{"formula": "L12 CrPt3", "sg": "Pm-3m", "case": "+2.25% biaxial strain in the (110) plane", "xc": "AM05", "remark": "without LO-TO splitting", "highest-frequency Γ mode without LO–TO splitting [1/cm]": 208}
{"formula": "Li4ZnCuAl2", "sg": "Cmmm", "xc": "HSE06 hybrid DFT", "remark": "without LO-TO splitting", "highest-frequency Γ mode without LO–TO splitting [1/cm]": 433}
{"formula": "PdO2F", "sg": "C2221", "xc": "r2SCAN meta-GGA", "remark": "without LO-TO splitting", "highest-frequency Γ mode without LO–TO splitting [1/cm]": 1074}
{"formula": "D022 NbPd3", "sg": "I4/mmm", "case": "-1% biaxial strain in the (110) plane", "xc": "PET-OMat-S (machine-learned potential)", "remark": "without LO-TO splitting", "highest-frequency Γ mode without LO–TO splitting [1/cm]": 208}
{"formula": "monoclinic NiWO4", "case": "-0.75% biaxial strain in the (010) plane", "xc": "r2SCAN meta-GGA", "remark": "not the ground state; without LO-TO splitting", "highest-frequency Γ mode without LO–TO splitting [1/cm]": 882, "observed": "unstrained NiWO4 (P2/c): highest zone-centre phonon = 887 cm⁻¹ (powder, Raman scattering)"}
{"formula": "NbNi2Si2", "sg": "I4/mmm", "xc": "DFT (PBEsol)", "remark": "without LO-TO splitting", "highest-frequency Γ mode without LO–TO splitting [1/cm]": 552}
{"formula": "PtO2F", "sg": "C2221", "xc": "DFT (PBEsol)", "remark": "without LO-TO splitting", "highest-frequency Γ mode without LO–TO splitting [1/cm]": 969}
{"formula": "CdSnSSe", "sg": "R-3m", "case": "on the lattice of PbSnSSe", "xc": "PET-MAD-S 1.6 (machine-learned potential)", "remark": "without LO-TO splitting", "highest-frequency Γ mode without LO–TO splitting [1/cm]": 195}
{"formula": "Sr4SbBiO", "sg": "I4mm", "xc": "DFT (PBEsol)", "remark": "without LO-TO splitting", "highest-frequency Γ mode without LO–TO splitting [1/cm]": 280}
{"formula": "CaO", "sg": "P63/mmc", "xc": "r2SCAN meta-GGA", "remark": "without LO-TO splitting", "highest-frequency Γ mode without LO–TO splitting [1/cm]": 387, "observed": "CaO (Fm-3m): highest zone-centre phonon = 295 cm⁻¹ (infrared dielectric response)"}
{"formula": "Cd2ZnSSe2", "sg": "Imm2", "xc": "Stillinger-Weber (force field)", "remark": "without LO-TO splitting", "highest-frequency Γ mode without LO–TO splitting [1/cm]": 424}
{"formula": "Na2AcYS4", "sg": "P2/m", "case": "at 6 GPa", "xc": "DFT (PBEsol)", "remark": "without LO-TO splitting", "highest-frequency Γ mode without LO–TO splitting [1/cm]": 297}
{"formula": "TiIr2Al", "sg": "Fm-3m", "case": "on the lattice of TiCo2Al", "xc": "rVV10", "remark": "without LO-TO splitting", "highest-frequency Γ mode without LO–TO splitting [1/cm]": 397}
{"formula": "AlB2-type YSi2", "case": "+3.6% uniaxial strain along [1-100]", "xc": "DFT-LDA", "remark": "without LO-TO splitting", "highest-frequency Γ mode without LO–TO splitting [1/cm]": 450}
{"formula": "L12 ZrRh3", "case": "+2.4% biaxial strain in the (111) plane", "xc": "PET-MAD-S 1.6 (machine-learned potential)", "remark": "without LO-TO splitting", "highest-frequency Γ mode without LO–TO splitting [1/cm]": 201}
{"formula": "V2SiO5", "sg": "I41/amd", "xc": "MACE-MPA-0 (machine-learned potential)", "remark": "without LO-TO splitting", "highest-frequency Γ mode without LO–TO splitting [1/cm]": 896}